C<sub>2</sub>H<sub>6</sub>N<sub>4</sub>Se<sub>2</sub> [#14], at a pressure of 4.5 GPa | HSE06+D3 | volume per atom: 9.6 Å3/atom
YIn<sub>5</sub>AlN<sub>7</sub> [#160], +2% (0001) biaxial strain | r2SCAN | volume per atom: 12.7 Å3/atom
Pb3SnNb2O9 [P4/mmm], at 1.5 GPa | r2SCAN | volume per atom: 13.4 Å3/atom
MgCdZn2O4 [R3m], -2% uniaxial strain along [0001] | PBEsol | volume per atom: 12.7 Å3/atom
In<sub>3</sub>S<sub>4</sub> [#227] | PBEsol | volume per atom: 23.6 Å3/atom; vs observed: volume 22.02 Å³/atom (diffraction)
MoSnPt<sub>3</sub>Se<sub>10</sub> [#156] | rVV10 | volume per atom: 22.9 Å3/atom
ordered PbS<sub>0.25</sub>Se<sub>0.75</sub> [#166] | r2SCAN | volume per atom: 28.7 Å3/atom
CdZr<sub>3</sub>C<sub>2</sub> [#194] | r2SCAN | volume per atom: 16.7 Å3/atom
TiSe<sub>3</sub> [#63], -1.2% (010) biaxial strain | r²SCAN+D3(BJ) | volume per atom: 21.4 Å3/atom
Li2LuMnSe4 [P2/m, No. 10] | r2SCAN | volume per atom: 20.6 Å3/atom
TiWAlC [#187], +0.5% [1-100] uniaxial strain | PET-MAD-S 1.6 (machine-learned potential) | volume per atom: 13.4 Å3/atom
chalcopyrite AgInTe<sub>2</sub>, -0.5% (100) biaxial strain | r2SCAN | volume per atom: 33.9 Å3/atom; vs observed: unstrained AgInTe2 (I-42d): volume 33.02 Å³/atom (diffraction)
Pd4Ag2Au3 [Immm] | PET-MAD-S 1.6 (machine-learned potential) | volume per atom: 16.4 Å3/atom
Ti<sub>3</sub>Ru<sub>2</sub>Fe [#123] | r2SCAN | volume per atom: 13.9 Å3/atom
TiNb<sub>2</sub>Mn<sub>3</sub> [#123], +2.4% [001] uniaxial strain | PBEsol | volume per atom: 13.6 Å3/atom
TaTiIr10 [Pmmm], -2% biaxial strain in the (001) plane | PET-OMat-S (machine-learned potential) | volume per atom: 14.5 Å3/atom
Hf<sub>2</sub>Ge [#140], -1.5% [110] uniaxial strain | MACE-MPA-0 (machine-learned potential) | volume per atom: 19.2 Å3/atom
Sr<sub>2</sub>SnH<sub>8</sub> [#12] | PBEsol | volume per atom: 14.2 Å3/atom
TiSe<sub>2</sub> [#186], at a pressure of 4 GPa | GFN1-xTB (tight binding) | volume per atom: 18.5 Å3/atom; vs observed: TiSe2 (P-3m1) at ambient pressure: volume 21.60 Å³/atom (diffraction)
C6H12N2O4 [P-1], at 2 GPa | r²SCAN+D3(BJ) | volume per atom: 7.3 Å3/atom; vs observed: C6H12N2O4 (P-1) at ambient pressure: volume 8.17 Å³/atom (120 K, diffraction)
Pd<sub>7</sub>Cd [#225], -1.2% (110) biaxial strain | HSE06 | volume per atom: 15.2 Å3/atom
Ag<sub>2</sub>SiS<sub>3</sub> [#9] | PBEsol | volume per atom: 20.4 Å3/atom
SrIn<sub>3</sub> [#221] | WC | volume per atom: 27.5 Å3/atom
NiAg<sub>2</sub>Al<sub>3</sub> [#156] | r2SCAN | volume per atom: 15.2 Å3/atom
Cs2NaZnF6 [Fm-3m], -0.5% biaxial strain in the (111) plane | PET-OMAD-S (machine-learned potential) | volume per atom: 16.1 Å3/atom
Ca<sub>3</sub>Y [#123] | optPBE-vdW | volume per atom: 38.6 Å3/atom
Ca2PtAu [Amm2], +2.4% uniaxial strain along [100] | r2SCAN | volume per atom: 24.0 Å3/atom
C<sub>10</sub>H<sub>20</sub>MgO<sub>12</sub> [#2], at a pressure of 1.5 GPa | rVV10 | volume per atom: 8.0 Å3/atom; vs observed: C10H20MgO12 (P-1) at ambient pressure: volume 8.84 Å³/atom (296 K, diffraction)
Ca<sub>2</sub>Pd<sub>3</sub>AgGa<sub>4</sub> [#115], +1% (001) biaxial strain | r2SCAN | volume per atom: 19.2 Å3/atom
NbS [P-6m2], -1% biaxial strain in the (10-10) plane | r²SCAN+rVV10+SOC | volume per atom: 15.3 Å3/atom; vs observed: unstrained NbS (P-6m2): volume 15.55 Å³/atom (diffraction)
Ta<sub>5</sub>Fe [#65], ↑↓↑↓ spin stacking of (110) planes | PBEsol | volume per atom: 16.4 Å3/atom
C<sub>8</sub>H<sub>18</sub>N<sub>2</sub>S<sub>4</sub> [#12] | SevenNet-0+D3(BJ) (machine-learned potential) (remark: doubtful: it relaxed to a cell whose proportions differ from the given one's by over 8%) | volume per atom: 9.9 Å3/atom